DFT results

[PBEsol] Al1 Ga1 P2 (space group R3m, rhombohedral), at 6 gigapascals: unit cell dimension a = 3.779 Å, lattice parameter c = 18.51 Å, density = 3.452 g/cm3, average nearest-neighbor distance = 2.313 Å, shortest Al–neighbor distance in the first coordination shell = 2.315 Å, largest Al–ligand distance in the first coordination shell = 2.319 Å
[PBEsol] B6 Mg2 W1 (space group P6/mmm, hexagonal), +1% (0001) biaxial strain: unit cell dimension a = 3.042 Å, lattice parameter c = 10.46 Å, density = 5.892 g/cm3, average nearest-neighbor distance = 1.984 Å, shortest Mg–neighbor distance in the first coordination shell = 2.447 Å, largest Mg–ligand distance in the first coordination shell = 2.557 Å
[PBE] Ge1 O4 Ti1 (space group P4̄m2, tetragonal), at 4 gigapascals: unit cell dimension a = 3.310 Å, lattice parameter c = 5.425 Å, density = 5.155 g/cm3, average nearest-neighbor distance = 1.859 Å, shortest Ge–neighbor distance in the first coordination shell = 1.857 Å, largest Ge–ligand distance in the first coordination shell = 1.857 Å
[PBEsol] Cu1 F6 Sn1 (space group R3̄, rhombohedral): unit cell dimension a = 5.183 Å, lattice parameter c = 13.86 Å, density = 4.576 g/cm3, average nearest-neighbor distance = 1.993 Å, shortest Sn–neighbor distance in the first coordination shell = 1.992 Å, largest Sn–ligand distance in the first coordination shell = 1.992 Å [measured: a = 5.13, c = 13.82 Å (diffraction)]
[LDA] Al2 N4 Sc1 Y1 (space group P2/m, monoclinic): unit cell dimension a = 5.286 Å, unit cell dimension b = 3.094 Å, lattice parameter c = 5.361 Å, density = 4.904 g/cm3, average nearest-neighbor distance = 2.126 Å, conventional unit-cell parameter β = 109.7 degrees
[PBE] LiCuCl2 (space group R3m), at 1.5 GPa: unit cell dimension a = 3.830 Å, lattice parameter c = 18.46 Å, density = 3.003 g/cm3, average nearest-neighbor distance = 2.329 Å, Li-site bond length averaged over the 4 nearest neighbours = 2.335 Å
[PBEsol] Hf1 O7 Sn1 Sr3 (space group I4mm, tetragonal): unit cell dimension a = 4.083 Å, lattice parameter c = 20.64 Å, density = 6.484 g/cm3, average nearest-neighbor distance = 2.166 Å
[PBE] SnSi4Ge5 (space group R3m), +1% biaxial strain in the (11-20) plane: unit cell dimension a = 4.067 Å, lattice parameter c = 50.24 Å, density = 4.145 g/cm3, average nearest-neighbor distance = 2.462 Å, shortest Sn–neighbor distance in the first coordination shell = 2.584 Å, largest Sn–ligand distance in the first coordination shell = 2.637 Å